Crystal & Symmetry & System & Functional & Remark & Result & experiment \\
\hline
La$_{16}$Al$_{13}$ & P$\bar{6}$2m, #189 & - & DFT (r2SCAN) & - & modulus of elasticity in shear 28 GPa; elastic modulus 69 GPa & - \\
beta-GaSe & P63/mmc & - & hybrid DFT (HSE06) & - & computed direct band gap 1.71 eV & smallest direct gap 1.97 eV (powder, diffuse reflectance) \\
Fe$_{6}$CoGe & R$\bar{3}$m, #166 & - & DFT (r2SCAN) & - & max. atomic moment 2.93 μ_B; magnetization 2.18 T; magnitude of the spin polarization at the Fermi level 37 %; energy of the lowest non-ferromagnetic order relative to the ferromagnetic state 47 meV per magnetic atom & - \\
Rh4GeSb3 & Pm & (101) surface & DFT (r2SCAN) & - & surface energy 1.20 J/m² & - \\
NiRu$_{2}$Al$_{3}$ & Cmmm, #65 & (131) facet, no spin & DFT (r2SCAN) & - & surface energy 2.41 J/m² & - \\
Sm$_{3}$TmO$_{6}$ & R$\bar{3}$, #148 & (21$\bar{3}$4) facet & HSE06, as a correction to r2SCAN & about 0.3 eV less on a face of like energy; 4f levels left out & HSE06 electron affinity 0.23 eV; HSE06 ionisation potential (IP) for the lowest-energy facet 5.84 eV & - \\
ordered Mg$_{0.25}$Zn$_{0.75}$Se & I$\bar{4}$2m, #121 & (001) facet & r2SCAN+rVV10 & - & surface energy 0.69 J/m² & - \\
Cd3ZnSe4 & P-43m & - & r2SCAN+rVV10 & - & density 5.57 g/cc; signed distance to the hull of all other phases (positive above) 9 meV/atom; cohesive energy (E$_{coh}$) 2.80 eV atom⁻¹ & - \\
Mn$_{2}$Se$_{3}$ & C2/m, #12 & double counting: fixed, kelvin: 600 & r2SCAN+DMFT at 600 K with a fixed double counting & - & minimum of the magnetic-ion character at the VBM and at the CBM (DMFT, 0 if gapless or if the gap is set by a wide band) 0.00 % & - \\
Ho$_{6}$NpO$_{12}$ & R$\bar{3}$, #148 & - & hybrid DFT (HSE06) & 4f levels left out & computed direct band gap 3.84 eV & - \\
Hf2C & P-3m1 & - & DFT-LDA & - & modulus of elasticity in shear 73 GPa; elastic modulus 189 GPa & - \\
Ca$_{3}$Si$_{2}$P$_{4}$ & P2$_{1}$/c, #14 & (141) facet & DFT (r2SCAN) & - & surface energy 0.73 J/m² & - \\
Zr4CN3 & C2/m & - & DFT (r2SCAN) & - & density 7.06 g/cc; signed distance to the hull of all other phases (positive above) 1 meV/atom; cohesive energy (E$_{coh}$) 7.34 eV atom⁻¹; total density of states (TDOS) at E$_{F}$ 0.30 per eV per atom & - \\
TaBeB & P63/mmc & (11-24) surface & DFT (r2SCAN) & - & E$_{vac}$ − E$_{F}$ 4.53 eV & - \\
ordered AlSb$_{0.5}$As$_{0.5}$ & I$\bar{4}$2d, #122 & - & r2SCAN+rVV10, without spin-orbit coupling, averaged at 300 K, over all directions & - & average hole effective mass 0.49 m0 & - \\
In$_{3}$AsS$_{3}$ & Cm, #8 & - & hybrid DFT (HSE06) & - & computed VBM–CBM gap 1.18 eV & - \\
Ta$_{5}$Ru & C2/m, #12 & (310) facet & DFT (r2SCAN) & - & E$_{vac}$ − E$_{F}$ 4.68 eV & - \\
MgFeGaO4 & P4122 & - & r2SCAN+U & - & modulus of elasticity in shear 95 GPa; elastic modulus 245 GPa & - \\
VIr$_{3}$ & Pm$\bar{3}$m, #221 & - & DFT (PBEsol) & - & atomic volume 13.7 Å³/atom & volume 13.85 Å³/atom (diffraction) \\
double perovskite Sr$_{2}$CaUO$_{6}$ & - & - & r2SCAN+rVV10 & - & ΔH$_{f}$ -3.44 eV atom⁻¹ & - \\
La$_{2}$Ni$_{2}$Cd & Cmmm, #65 & - & DFT (r2SCAN) & - & ΔH$_{f}$ -0.35 eV atom⁻¹ & - \\
ZrPdCu & P4/nmm, #129 & - & r2SCAN+rVV10 & - & ΔH$_{f}$ -0.48 eV atom⁻¹ & - \\
platinum disulfide & P$\bar{3}$m1, #164 & nickel interstitial (Ni$_\text{i}$) & the study of a defect (r2SCAN+rVV10, against HSE06's band edges) & - & formation energy of the defect with the Fermi level at mid-gap, under growth conditions that favour it 1.62 eV; interstitial E$_{f}$ at E$_{F}$ = E$_{g}$/2 (elemental chemical potential) 0.83 eV & - \\
ZrGe3 & Cmcm & - & DFT (r2SCAN) & - & modulus of elasticity in shear 72 GPa; elastic modulus 176 GPa & - \\